Sc3RuC4 (C2/m): calculated and measured properties

Volume
- lab: 11.50 Å³/atom (293 K, diffraction)
- calculated, GGA-PBE: 11.62 Å³/atom
- calculated, r²SCAN: 11.53 Å³/atom